We ran GGA-PBE on YScAlN3 [P3m1, trigonal] and found that its calculated smallest direct gap is 1.424 eV.
When a bismuth substitutional on germanium in FeNi2Ge [P4/mmm, tetragonal] (dopant: Bi, 12.5%) is calculated with GGA-PBEsol (remark: not the ground state), the density of electronic states g(E) within roughly 0.4 eV on either side of the Fermi level is 0.895 states/eV per atom, the spin polarization around the Fermi energy is -49.67 %, the total magnetization of the cell is 18.39 μ_B and the maximum local spin moment is 2.125 μ_B.
We ran vdW-DF-cx on the (010) surface of Na2SeO4 [Fddd] (7.8 Å film) and found that its calculated smallest direct gap is 3.404 eV.
When an indium substitutional on tin (3-fold site) in Sn2Si3C2Ge3 [Cm, monoclinic] (1 out of 6) is calculated with r²SCAN, the substitution energy is -0.47 eV.
We ran GGA-PBEsol on a film, in (100) orientation, of Cu3In2AlO6 (roughly 14 angstroms thick, using the ordered phase's crystallographic axes, outermost oxygen atoms replaced by selenium) and found that its average nearest-neighbour interatomic distance is 1.942 angstrom, its out-of-plane distance between the outermost atoms is 15.05 angstrom and its d_NN between a substituted site and the rest of the film is 2.227 angstrom.
We ran GGA-PBE on a sulfur substitutional on chlorine (next to 1 Mg and 2 Zn) in a sheet of Mg2ZnCl6 (1 out of 18) (remark: doubtful) and found that its EA is 6.79 eV.
When GeSb2SeTe3 [R3m, rhombohedral] is calculated with rev-vdW-DF2, the lattice parameter a is 4.219 angstrom, the cell parameter along the c axis is 40.44 angstrom, the calculated density is 6.217 g/cm^3, the average nearest-neighbour interatomic distance is 2.944 angstrom and the average layer-to-layer distance is 13.48 angstrom.
When a cadmium substitutional on tin in IrSn2 [Fm-3m, cubic] (1 out of 16) is calculated with GGA-PBEsol, the density of electronic states g(E) within roughly 0.4 eV on either side of the Fermi level is 0.458 states/eV per atom.
When a neutral Br vacancy (site 1 of 3) in Na2ZnBr4 [Pnma] (28-atom cell) is calculated with HSE06@PBE, the calculated maximum bandgap in the neighbourhood of the Fermi energy is 2.745 eV, the calculated highest occupied to lowest unoccupied eigenvalue gap is 1.229 eV, the total magnetization of the cell is 1 μ_B and the maximum local spin moment is 0.285 μ_B.
We ran GGA-PBE on a (001)-oriented surface of rock-salt NbC [Fm-3m, cubic] (8.9 Å slab) (remark: doubtful: it includes the strain energy of another functional's geometry) and found that its surface formation energy is 1.30 J m⁻². Measurements on NbC (Fm-3m) find a mean surface energy of 2.35 J/m².
We ran DFT-LDA on Fe substituting for Mo (next to 6 Te) in Mo2SeTe3 [P3m1] (under -2.25% of biaxial strain in the (0001) plane, 1 in 8) and found that its maximum local spin moment is 1.724 μ_B.
We ran HSE on a (001)-oriented surface of TiO2 [Pnma, orthorhombic] (9.1 Å slab) and found that its EA is 3.70 eV. Experiment gives TiO2 (phase not stated) an electron affinity of 4.1 eV (from conduction band minimum versus vacuum).
We ran GGA-PBEsol on a neutral oxygen monovacancy (site 2 of 4) in CdZn3O4 [P3m1, trigonal] (simulation box of 32 atoms) and found that its mean outward NN displacement Δr around the defect is -0.141 angstrom and its maximum atomic displacement in the host lattice is 0.310 angstrom.
We ran MACE-MPA-0 (machine-learned potential) on Mg5S4Te [R-3m] and found that its c44 is 39.39 GPa.
When a neutral Cl vacancy in Na3ClI2 [P-3m1] (24-atom cell, from the pure elements) is calculated with DFT-LDA (remark: doubtful: it includes the strain energy of another functional's geometry), the formation energy is 4.93 eV.
We ran PET-OMat-S (machine-learned potential) on body-centered cubic Sr and found that its volume per atom is 53.8 A^3/atom. When Sr (Fm-3m) is measured, the volume is 56.32 Å³/atom (diffraction).
When a (001)-oriented surface of tetragonal GeO2 (4.3 Å slab) is calculated with r²SCAN, the IP is 7.21 eV.
We ran GGA-PBE on the (110) surface of Cu [Fm-3m] (5.0 Å film) (remark: doubtful) and found that its density of electronic states g(E) within roughly 0.2 eV on either side of the Fermi level is 0.375 states/eV per atom.
We ran GGA-PBE on a (100)-oriented surface of NbWSi4 [C2/m, monoclinic] (8.0 Å slab) (remark: doubtful: it includes the strain energy of another functional's geometry) and found that its surface formation energy is 2.10 J m⁻².
We ran r2SCAN+D3(BJ) on a (001)-oriented surface of monoclinic Ag2CO3 (9.8 Å slab) and found that its IP is 6.40 eV.
We ran GGA-PBEsol on a molybdenum substitutional on tantalum in VTaC2 [I4_1/amd, tetragonal] (1 out of 8) and found that its density of electronic states g(E) within roughly 0.4 eV on either side of the Fermi level is 0.504 states/eV per atom.
We ran rev-vdW-DF2 on a two-dimensional structure of Fe2AsCl [P4mm, tetragonal] (number of layers: 1) and found that its average nearest-neighbour interatomic distance is 2.424 angstrom, its out-of-plane distance between the outermost atoms is 3.463 angstrom and its lattice parameter a is 3.416 angstrom.
We ran HSE on a neutral tellurium monovacancy (site 2 of 6) in a sheet of ScBiSb2Te6 (simulation box of 20 atoms) and found that its calculated maximum bandgap in the neighbourhood of the Fermi energy is 0.590 eV and its calculated highest occupied to lowest unoccupied eigenvalue gap is 0.590 eV.
When a neutral aluminum-on-titanium antisite defect (site 1 of 2) in Ti2TaRuAl8 [Amm2, orthorhombic] (vs. pure elements, 36 atoms/cell) is calculated with PET-MAD-S 1.6 (machine-learned potential), the formation energy is 1.84 eV.